At the DFT (LDA) level, trigonal Si3Sn (11-20) [P3m1] (H-capped slab of thickness 6.1 Å) shows a VBM depth below vacuum of 5.19 eV.
At the DFT-r2SCAN level, tetragonal Cl2MgNa4Te2 (100) [I4/mmm] (11.8 Å thick film) shows a VBM depth below vacuum of 4.49 eV.
At the DFT-PBEsol level, the (11-20) surface of SnGe3 [R3m] (6.4 Å film, hydrogen-capped) shows a VBM depth below vacuum of 4.61 eV.
At the HSE06@PBE level, α-lead difluoride (001) [Pnma] (11.7 Å thick film) shows a VBM depth below vacuum of 7.62 eV.
At the DFT-PBE level, trigonal MgO2Zn (11-20) [P3m1] (9.9 Å thick film) shows a VBM depth below vacuum of 5.72 eV.
At the HSE06@PBE level, an isolated sheet of monoclinic HfS8Sn2Zr [Pm] (2 monolayers) shows a VBM depth below vacuum of 7.16 eV.
According to PBE+D3, a sheet of Sb4S3Se3 [P2/m] (2 layers) has a VBM depth below vacuum of 5.29 eV.
According to PBE+D3(BJ), CuPt-ordered AsGa2P (11-20) (6.0 Å thick film) has a VBM depth below vacuum of 5.22 eV.
According to HSE06@PBE, the (100) surface of CsRbSe [P4/nmm] (8.6 Å film) has a VBM depth below vacuum of 3.85 eV.
According to PW91, a (110) slab of disilicon dinitride oxide (roughly 9 Å in thickness, outermost N sites occupied by As) has a VBM depth below vacuum of 5.45 eV.
According to DFT-PBE, hexagonal germanium oxide (0001) (7.5 Å thick film) has a VBM depth below vacuum of 8.15 eV.
At the DFT-PBE level, orthorhombic BrMnP (100) [Pca2_1] (11.7 Å thick film) (remark: not the ground state) shows a VBM depth below vacuum of 6.03 eV.
At the DFT-PBE level, an isolated sheet of orthorhombic GeSe2Sn [Pmc2_1] (2 monolayers) (remark: doubtful) shows a VBM depth below vacuum of 4.16 eV.
At the BLYP level, a (100) slab of AlGaO3 (~12 Å thick, indexed on the ordered crystal's axes) shows a VBM depth below vacuum of 6.65 eV.
According to AM05, orthorhombic As3GaIn2 (100) [Imm2] (8.4 Å thick film) has a VBM depth below vacuum of 4.81 eV.
At the DFT (LDA) level, an isolated sheet of 3R-tungsten(IV) sulfide [R3m] (1L) shows a VBM depth below vacuum of 5.94 eV. Experimentally, WS2 (R3m) has an ionisation energy of 5.74 eV (film, 1 layer).